Calculated properties

L12 LaPb3 in Pm-3m, no. 221 by GGA-PBE → lattice constant a 4.978 angstrom, D_calc 10.24 g/cm³, mean nearest-neighbour distance 3.520 angstrom, average nearest-neighbor distance around Pb (CN = 12) 3.520 angstrom [expt.: a = 4.906 Å (diffraction)]